Computed values

GGA-PBEsol gives rhombohedral Al4Ni2Li (R-3m, rhombohedral) (wavelength: 800, thickness: 10) an a* (CIE 1976 L*a*b*) of -1, a yellowness (b*) of -18, a C* of 18, a total solar absorptance of a smooth, flat surface of 32 %, a daylight transmittance at a film thickness of 10 nm of 40 % and a width of the photon-energy interval showing hyperbolic behaviour of 0.00 eV.

r²SCAN gives orthorhombic In4S3 (Cmc21, orthorhombic) (temperature: 300) a c-axis lattice thermal conductivity at 300 K from the Boltzmann transport equation with r2SCAN of 0.46 W/(m·K).

r²SCAN predicts that tetragonal RuYGeH (P4/nmm, tetragonal) has a modulus of rigidity (G) of 68 GPa and a Young's modulus of 168 GPa.

TASK gives rhombohedral MgYLi4P3 (R3m, rhombohedral) a calculated offset of the lowest direct gap above the band gap from the TASK meta-GGA of 0.83 eV.

r2SCAN+rVV10 predicts that tetragonal Ga2HgSiAs4 (I-42m, tetragonal) has a ΔH_f of -0.23 eV/atom.

r2SCAN+U predicts that rhombohedral Ni3Hg2TeO8 (R-3m, rhombohedral) has a cell volume per atom of 12.5 Å^3/atom.

r²SCAN gives Cr9C7N2 (P-6m2) a magnetic moment of 0.00 Bohr magnetons per atom.

the Bethe-Salpeter equation (on r2SCAN's bands) gives trigonal Ge2TeO6 (P-31m, trigonal) (gap: G0W0) a S_1 exciton binding energy (BSE) of 0.175 eV, an energy separation from S_1 to the first bright excitonic state of 0.000 meV, an E(first non-dark singlet) − E(S_1) of 0.000 meV, a first bright exciton's total oscillator strength of 1.36 per nm³ and a f_osc (first bright exciton, optimal polarization) of 2.0 per nm³.

PET-MAD, in a cluster expansion on structures that the potential relaxed and DFT didn't gives hexagonal TiZr2B6 (P6/mmm, hexagonal) (pair: Ti Zr) a cluster-expansion antisite content at 1000 K based on a machine-learning force field of 8.0 % and an ordering energy ΔE_ord (CE trained on ML potential energies) of 21 meV atom⁻¹.

HSEsol gives SiB4Se4 (I-4) a total (electronic + ionic) dielectric constant of 8.6.

r2SCAN+rVV10 gives the (110) face of cubic Ga6CdAs4Se4 (F-43m, cubic) (remark: may be polar) a surface energy of 0.65 J m-2.

r²SCAN predicts that Hf2Zr2CuAu (P4/mmm) has a Young's modulus of 140 GPa.

HSE06+D3 predicts that orthorhombic Ga2Se3 has a ΔH_f of -0.69 eV/atom. In the lab, Ga2Se3 (cubic, F-43m) shows a formation enthalpy of -408.8 kJ/mol (298 K).

r2SCAN+rVV10 gives tetragonal HgCsSb (I4/mmm, tetragonal) a ΔH_f of -0.31 eV/atom.

r²SCAN predicts that BaSr2Hf6N9 (P63/mmc) has a reflectance contrast between polarisations at 633 nm of 17 points, an avg. imaginary dielectric constant from band-to-band transitions (800–2500 nm) of 4.2, a ⟨σ_abs⟩/V over the 700–1350 nm band for a small sphere in H₂O of 31.5 μm² per μm³ and a ⟨σ_abs⟩/V over the 400–700 nm band for a small sphere in H₂O of 9.6 μm² per μm³.

Boltzmann equation in PET-MAD, on a structure that the potential relaxed and DFT didn't gives cubic Zr2La2O7 (Fd-3m, cubic) (temperature: 300) a mean phonon thermal conductivity κ_ph at 300 K from the Peierls-Boltzmann equation with a learned interatomic potential of 1.97 W/(m·K), a lattice thermal conductivity along the most conductive direction at 300 K from the Boltzmann transport equation with a machine-learned potential of 1.97 W/(m·K), a lattice thermal conductivity along the least conductive direction at 300 K (BTE, machine-learned potential) of 1.97 W/(m·K), a ratio of κ_L along the most conductive direction to that along the least conductive at 300 K (Boltzmann transport, ML interatomic potential) of 1.00, a MLIP-BTE average κ_lat at 300 K with no isotope scattering of 1.97 W/(m·K) and a mean frequency-normalised phonon linewidth at 300 K from MLIP-based Boltzmann transport of 5.16 %. When it is measured, the thermal conductivity is 2.14 W/(m K) (polycrystal, 95.5% dense, 295 K, laser flash).

r2SCAN+rVV10 gives tetragonal Be3Te5 (P42/nnm, tetragonal) a magnetic moment of 0.00 Bohr magnetons per atom.

r²SCAN predicts that HgZnSe2 (P4122) has a cell volume per atom of 27.6 Å^3/atom.

RPBE gives rhombohedral NbCaN2 (R-3m, rhombohedral) (compare: mixture) a volume calculated with the RPBE functional of 12.46 Å^3/atom and an E_form (GGA-RPBE) of -0.970 eV/atom.

r2SCAN+U predicts that triclinic Nb3TaCu2O11 (P-1, triclinic) has a ΔH_f of -2.58 eV/atom.

r²SCAN gives hexagonal Hf3CsSb5 (P6/mmm, hexagonal) an incompressibility of 24 GPa.

r²SCAN gives half-Heusler NiErSb (remark: 4f levels left out) a calculated direct band gap of 1.32 eV.

r²SCAN gives orthorhombic Mn2BaOTe2 (Imm2, orthorhombic) a density ρ of 5.11 g/cm^3, an E_compound − E_competing phases of -2 meV atom⁻¹ and an atomisation energy per atom of 4.19 eV/atom.

r2SCAN+rVV10 gives the (201) surface of Cs2DyAg3Te4 (Pnma) a surface energy of 0.30 J m-2.

r2SCAN with the coupling to phonons gives orthorhombic NbBeTe (Cmcm, orthorhombic) a linear specific heat coefficient at the r2SCAN level of 5.99 mJ/(mol K²).

r²SCAN predicts that the (110) surface of Fe2Rh (I4/mmm) has a surface energy of 2.41 J m-2.

GGA-PBEsol gives cubic Cr3V3GeSi (Ia-3, cubic) a cell volume per atom of 12.0 Å^3/atom.

r²SCAN gives SrZnGaSi5As2 (P-3m1) (temperature: 300) a c-axis lattice thermal conductivity at 300 K from the Boltzmann transport equation with r2SCAN of 2.63 W/(m·K).

r2SCANh gives β-SrCN2 (R-3m) (remark: without LO-TO splitting) a highest-frequency Γ mode without LO–TO splitting of 2059 cm^-1.

r2SCAN+rVV10 gives the (110) face of cubic Cu3Ge5P6 (I-43m, cubic) (remark: may be polar) a surface energy of 1.13 J m-2.

r²SCAN predicts that rhombohedral WYN3 (R3c, rhombohedral) has a magnetic moment of 0.00 Bohr magnetons per atom.

r²SCAN predicts that tetragonal BeCu2SiS4 (I-4, tetragonal) has a modulus of rigidity (G) of 48 GPa and a Young's modulus of 122 GPa.